First-principles data

Experiment gives EuIr2Si2 (I4/mmm) a volume of 16.78 Å³/atom (diffraction). EuIr2Si2 (I4/mmm) was studied in r²SCAN, where its cell volume per atom equals 17.1 Å^3/atom.

Within r²SCAN+rVV10, xenotime erbium orthophosphate (remark: the highest polar mode's) is found to have a zone-center TO phonon frequency of 1069 cm^-1.